Computed values

Crystal	Space group	Case	Functional	Remark	Result	observed
ordered Cd$_{0.25}$Zn$_{0.75}$O	Pmn2$_1$	-	HSEsol	-	computed widest gap near the Fermi level 1.935 eV; computed gap between filled and empty levels 1.935 eV	Cd0.25Zn0.75O (alloy, P63mc): band gap 2.46 eV (film, near-band-edge luminescence)
ordered CdS$_{0.125}$Se$_{0.375}$Te$_{0.5}$	P3m1	substitutional phosphorus on the selenium site (site 2 of 3), 1/9 substitution	DFT-HSE06	-	computed widest gap near the Fermi level 0.958 eV; computed gap between filled and empty levels 0.000 eV	-
MgZnSe2	I-42d	Ag substituting for Mg, 1 in 8	DD-RSH-CAM	-	computed widest gap near the Fermi level 2.293 eV; computed gap between filled and empty levels 0.000 eV; net spin moment of the cell 1 μB; largest spin moment on one atom 0.148 μB	-
wurtzite GaAs	-	substitutional gold on the gallium site, 1/18 substitution	DFT-HSE06	-	computed widest gap near the Fermi level 0.841 eV; computed gap between filled and empty levels 0.000 eV	undoped GaAs (F-43m): band gap 1.42 eV (300 K, bulk)
NaRaIrH6	F-43m	neutral Ra vacancy, 36-atom cell	r2SCAN0	-	computed widest gap near the Fermi level 2.858 eV; computed gap between filled and empty levels 0.000 eV; net spin moment of the cell 2 μB; largest spin moment on one atom 0.414 μB	-
ordered Cd$_{0.5}$Zn$_{0.5}$Te	Cm	-	GLLB-SC	-	computed widest gap near the Fermi level 1.514 eV; computed gap between filled and empty levels 1.514 eV	-
ordered LiBr$_{0.5}$I$_{0.5}$	Cm	substitutional selenium on the bromine site (site 1 of 2), 1/12 substitution	PBE0	-	computed widest gap near the Fermi level 3.355 eV; computed gap between filled and empty levels 2.400 eV; net spin moment of the cell 1 μB; largest spin moment on one atom 0.575 μB	-
Li$_2$NiO$_3$	C2/m	substitutional palladium on the nickel site, 1/12 substitution	DFT-HSE06	-	computed widest gap near the Fermi level 2.876 eV; computed gap between filled and empty levels 2.876 eV	-
delafossite AgAlO$_2$	R$\bar{3}$m	-	optB88-vdW+U+SOC	-	computed widest gap near the Fermi level 1.565 eV; computed gap between filled and empty levels 1.565 eV	optical gap 3.6 eV (powder, diffuse reflectance)
Zn4Se3Te	Amm2	-	TASK	-	computed widest gap near the Fermi level 2.171 eV; computed gap between filled and empty levels 2.171 eV	-
MgBi$_2$F$_{12}$	P$\bar{1}$	-	mTASK	-	computed widest gap near the Fermi level 7.569 eV; computed gap between filled and empty levels 4.152 eV	-
ordered Sn$_{0.5}$Ge$_{0.5}$O	P4/nmm	-	DFT-HSE06	-	computed widest gap near the Fermi level 1.254 eV; computed gap between filled and empty levels 1.254 eV	-
ordered W$_{0.5}$Mo$_{0.5}$S$_{1.5}$Te$_{0.5}$	R3m	-	SCAN+rVV10	-	computed widest gap near the Fermi level 0.460 eV; computed gap between filled and empty levels 0.460 eV	-
CuMoO$_4$	Cmcm	neutral molybdenum monovacancy, supercell size: 36 atoms	DFT-HSE06	doubtful: the run may have ended in a false, metastable or unconverged electronic or spin state	computed widest gap near the Fermi level 3.036 eV; computed gap between filled and empty levels 3.036 eV; net spin moment of the cell 8 μB; largest spin moment on one atom 0.989 μB	-
MnPbTeO$_6$	P312	-	vdW-DF-cx+U	not the ground state	computed widest gap near the Fermi level 0.729 eV; computed gap between filled and empty levels 0.729 eV	-
ordered Ga$_{0.375}$Al$_{0.625}$P	R3m	substitutional zinc on the gallium site (site 1 of 3), 1/9 substitution	DFT-HSE06	-	computed widest gap near the Fermi level 1.989 eV; computed gap between filled and empty levels 0.000 eV	-
ordered W$_{0.75}$Mo$_{0.25}$Se$_{1.75}$Te$_{0.25}$	Pm	substitutional antimony on the selenium site (site 5 of 7), 1/28 substitution	HSE06+D3(BJ)	doubtful: the cell isn't fully relaxed	computed widest gap near the Fermi level 0.831 eV; computed gap between filled and empty levels 0.000 eV	-
anhydrite III (CaSO$_4$)	P6$_4$22	neutral sulfur monovacancy, supercell size: 54 atoms	SCAN0	-	computed widest gap near the Fermi level 4.179 eV; computed gap between filled and empty levels 4.179 eV; net spin moment of the cell 2 μB; largest spin moment on one atom 0.507 μB	-
La$_2$NbO$_5$	I4/m	substitutional tantalum on the niobium site, 1/4 substitution	DFT-HSE06	-	computed widest gap near the Fermi level 2.532 eV; computed gap between filled and empty levels 2.532 eV	-
trirutile Ta$_2$VO$_6$	-	substitutional hafnium on the vanadium site, 1/4 substitution	DFT-HSE06	not the ground state	computed widest gap near the Fermi level 0.440 eV; computed gap between filled and empty levels 0.440 eV; net spin moment of the cell 11 μB; largest spin moment on one atom 2.322 μB	-
monoclinic In$_2$Ge$_2$O$_7$	-	substitutional iridium on the indium site, 1/6 substitution	DFT-HSE06	doubtful	computed widest gap near the Fermi level 1.916 eV	undoped In2Ge2O7 (C2/m): band gap 4.43 eV
K2ScTlI6	R3	Te substituting for I (site 2 of 2), 1 in 24	RS-DDH	doubtful	computed widest gap near the Fermi level 2.267 eV	-
Ga$_3$Al$_4$P$_7$	Imm2	substitutional tin on the aluminum site (site 1 of 2), 1/8 substitution	WC	-	computed widest gap near the Fermi level 1.196 eV; computed gap between filled and empty levels 0.000 eV	-
GaSe$_2$	-	two-dimensional (2D) nanosheet	vdW-DF	-	computed widest gap near the Fermi level 1.032 eV; computed gap between filled and empty levels 1.032 eV	-